DFT results

crystal & symmetry & system & theory & remark & result & measured \\
\hline
B2NP & P3m1 & - & PET-OMat-S (machine-learned potential) & - & shear modulus (Hill average) 179.5 GPa; Young's modulus (Hill average) 418.9 GPa; elastic constant C11 425.4 GPa; elastic constant C12 76.31 GPa; elastic constant C13 75.65 GPa; elastic constant C33 602.1 GPa & - \\
rhombohedral InNaSe$_{2}$ & R$\bar{3}$m & - & PBEsol & - & shear modulus (Hill average) 25.11 GPa; Young's modulus (Hill average) 62.81 GPa; elastic constant C11 88.14 GPa; elastic constant C12 29.80 GPa; elastic constant C13 22.22 GPa & - \\
rhombohedral CuBe & R$\bar{3}$m & - & PET-OMAD-S (machine-learned potential) & - & shear modulus (Hill average) 68.14 GPa; Young's modulus (Hill average) 175.4 GPa; elastic constant C11 173.9 GPa; elastic constant C12 119.2 GPa; elastic constant C44 123.4 GPa; Poisson's ratio (Hill average) 0.287 & - \\
tetragonal AlIn$_{2}$P$_{2}$As & I$\bar{4}$m2 & - & GFN1-xTB (tight binding) & - & shear modulus (Hill average) 22.72 GPa; Young's modulus (Hill average) 61.10 GPa; elastic constant C11 103.9 GPa; elastic constant C12 40.78 GPa; elastic constant C13 55.02 GPa; elastic constant C33 81.29 GPa & - \\
trigonal TiHfCN & P3m1 & - & PET-OMAD-S (machine-learned potential) & - & shear modulus (Hill average) 59.10 GPa; Young's modulus (Hill average) 162.8 GPa; elastic constant C11 403.1 GPa; elastic constant C12 128.8 GPa; elastic constant C13 75.74 GPa; elastic constant C33 641.8 GPa & - \\
hexagonal NbAlC$_{2}$ & P$\bar{6}$m2 & - & PET-OMAD-S (machine-learned potential) & - & shear modulus (Hill average) 99.48 GPa; Young's modulus (Hill average) 259.1 GPa; elastic constant C11 419.2 GPa; elastic constant C12 115.2 GPa; elastic constant C13 101.9 GPa; elastic constant C33 494.1 GPa & - \\
trigonal Ti$_{2}$HfCN$_{2}$ & P$\bar{3}$m1 & - & PET-OMat-S (machine-learned potential) & - & shear modulus (Hill average) 164.8 GPa; Young's modulus (Hill average) 404.4 GPa; elastic constant C11 464.1 GPa; elastic constant C12 137.6 GPa; elastic constant C13 142.8 GPa; elastic constant C33 448.9 GPa & - \\
tetragonal AlCuTi & I4mm & - & EAM (force field) & doubtful: it relaxed to a cell whose proportions differ from the given one's by over 8% & shear modulus (Hill average) 33.60 GPa; Young's modulus (Hill average) 88.36 GPa; elastic constant C11 141.2 GPa; elastic constant C12 43.61 GPa; elastic constant C13 69.09 GPa; elastic constant C33 83.71 GPa & - \\
rock-salt rubidium bromide & Fm$\bar{3}$m & - & PBE & - & shear modulus (Hill average) 6.35 GPa; Young's modulus (Hill average) 16.18 GPa; elastic constant C11 27.26 GPa; elastic constant C12 4.30 GPa; elastic constant C44 4.17 GPa; Poisson's ratio (Hill average) 0.275 & shear modulus = 6.5 GPa (298 K, Hill average of single-crystal elastic constants, ultrasonic), Young's modulus = 16.71 GPa (NaCl structure, polycrystal, 298 K, Voigt-Reuss-Hill average of single-crystal constants, from single-crystal elastic constants), C11 = 31.55 GPa (single crystal, 300 K), C12 = 4.74 GPa, C44 = 3.8 GPa (NaCl type, single crystal, 298 K), Poisson's ratio = 0.29 (polycrystal, 298 K) \\
YGaN2 & P3m1 & - & PET-OMat-S (machine-learned potential) & - & shear modulus (Hill average) 33.68 GPa; Young's modulus (Hill average) 92.44 GPa; elastic constant C11 169.6 GPa; elastic constant C12 91.14 GPa; elastic constant C13 97.90 GPa; elastic constant C33 173.5 GPa & - \\
NbTiMo & I4mm & - & SevenNet-l3i5 (machine-learned potential) & doubtful: the cell is unstable against strain in DFT & shear modulus (Hill average) 24.65 GPa; Young's modulus (Hill average) 70.49 GPa; elastic constant C11 220.5 GPa; elastic constant C12 142.5 GPa; elastic constant C13 145.4 GPa; elastic constant C33 200.7 GPa & - \\
tetragonal Ga$_{2}$Ni$_{2}$Lu & I4/mmm & - & PET-OMat-S (machine-learned potential) & - & shear modulus (Hill average) 26.95 GPa; Young's modulus (Hill average) 74.82 GPa; elastic constant C11 118.7 GPa; elastic constant C12 102.7 GPa; elastic constant C13 104.0 GPa; elastic constant C33 157.2 GPa & - \\
tetragonal Al$_{2}$GaN$_{2}$As & I$\bar{4}$m2 & - & PET-OMAD-S (machine-learned potential) & - & shear modulus (Hill average) 53.89 GPa; Young's modulus (Hill average) 142.0 GPa; elastic constant C11 174.4 GPa; elastic constant C12 102.9 GPa; elastic constant C13 105.8 GPa; elastic constant C33 188.0 GPa & - \\
cubic CdCa$_{3}$O$_{4}$ & Pm$\bar{3}$m & - & PET-OMAD-S (machine-learned potential) & - & shear modulus (Hill average) 69.31 GPa; Young's modulus (Hill average) 173.2 GPa; highest zone-centre vibration of the computed cell 372.0 cm⁻¹; energy of mixing from CdO and CaO in the Fm-3m structure -10.35 meV/atom; Poisson's ratio (Hill average) 0.250; longitudinal speed of sound in a polycrystal 6.714 km/s & - \\
tetragonal WHfTaC$_{3}$ & I4mm & - & PET-OMAD-S (machine-learned potential) & - & shear modulus (Hill average) 139.5 GPa; Young's modulus (Hill average) 361.7 GPa; elastic constant C11 499.1 GPa; elastic constant C12 260.1 GPa; elastic constant C13 127.2 GPa; elastic constant C33 630.6 GPa & - \\
zinc-blende ZnO & - & +1% (111) biaxial strain & PBEsol & - & shear modulus (Hill average) 40.21 GPa; Young's modulus (Hill average) 110.1 GPa; energy relative to the unstrained cell 1.294 meV/atom; mean in-plane stress, positive in tension 2.456 GPa; Poisson's ratio (Hill average) 0.369 & unstrained ZnO (P63mc): Young's modulus = 123.6 GPa (single crystal, 298 K); unstrained ZnO (hexagonal, P63mc): Poisson's ratio = 0.358 (polycrystal, 293 K); unstrained ZnO (zincite, P63mc): shear modulus = 46.8 GPa (single crystal, 298 K) \\
trigonal ordered In$_{0.5}$Sc$_{0.5}$N & P3m1 & - & PET-OMat-S (machine-learned potential) & - & shear modulus (Hill average) 50.10 GPa; Young's modulus (Hill average) 133.0 GPa; elastic constant C11 211.4 GPa; elastic constant C12 105.2 GPa; elastic constant C13 90.93 GPa; elastic constant C33 166.7 GPa & - \\
W2IrPt & Pmm2 & - & SevenNet-l3i5 (machine-learned potential) & - & shear modulus (Hill average) 55.65 GPa; Young's modulus (Hill average) 157.8 GPa; Poisson's ratio (Hill average) 0.418; longitudinal speed of sound in a polycrystal 4.396 km/s; transverse speed of sound in a polycrystal 1.653 km/s; elastic Debye temperature 224.5 K & - \\
elemental ruthenium (Ru) & - & - & PET-OMAD-S (machine-learned potential) & - & shear modulus (Hill average) 191.7 GPa; Young's modulus (Hill average) 480.9 GPa; elastic constant C11 583.2 GPa; elastic constant C12 177.1 GPa; elastic constant C13 194.7 GPa; elastic constant C33 635.9 GPa & shear modulus = 170 GPa (hexagonal, 293 K), Young's modulus = 414 GPa (static), C11 = 576.3 GPa, C12 = 187.4 GPa (hexagonal, single crystal, 293 K, ultrasonic), C13 = 168 GPa (hexagonal, single crystal, 298 K), C33 = 624 GPa (hexagonal, single crystal, 298 K) \\
tetragonal ordered Sn$_{0.25}$Si$_{0.25}$Ge$_{0.5}$ & P$\bar{4}$m2 & - & PET-OMAD-S (machine-learned potential) & - & shear modulus (Hill average) 28.41 GPa; Young's modulus (Hill average) 73.57 GPa; elastic constant C11 103.9 GPa; elastic constant C12 30.36 GPa; elastic constant C13 45.91 GPa; elastic constant C33 85.98 GPa & - \\
tetragonal ordered Ga$_{0.5}$Al$_{0.5}$Sb & P$\bar{4}$m2 & - & PBEsol & - & shear modulus (Hill average) 30.00 GPa; Young's modulus (Hill average) 75.70 GPa; elastic constant C11 98.54 GPa; elastic constant C12 21.63 GPa; elastic constant C13 38.96 GPa & - \\
tetragonal Pt$_{2}$Ti$_{2}$GeSi & P$\bar{4}$m2 & - & PET-OMAD-S (machine-learned potential) & - & shear modulus (Hill average) 63.88 GPa; Young's modulus (Hill average) 169.6 GPa; elastic constant C11 261.3 GPa; elastic constant C12 95.96 GPa; elastic constant C13 134.7 GPa; elastic constant C33 221.8 GPa & - \\
orthorhombic PtIrMoW & Pmm2 & - & PET-OMat-S (machine-learned potential) & - & shear modulus (Hill average) 153.7 GPa; Young's modulus (Hill average) 391.3 GPa; Poisson's ratio (Hill average) 0.273; longitudinal speed of sound in a polycrystal 5.202 km/s; transverse speed of sound in a polycrystal 2.909 km/s; elastic Debye temperature 388.8 K & - \\
cubic ordered Mg$_{0.75}$Zn$_{0.25}$O & Pm$\bar{3}$m & -2% (001) biaxial strain & PBEsol & - & shear modulus (Hill average) 118.2 GPa; Young's modulus (Hill average) 291.6 GPa; energy relative to the unstrained cell 8.538 meV/atom; mean in-plane stress, positive in tension -6.985 GPa; Poisson's ratio (Hill average) 0.233 & - \\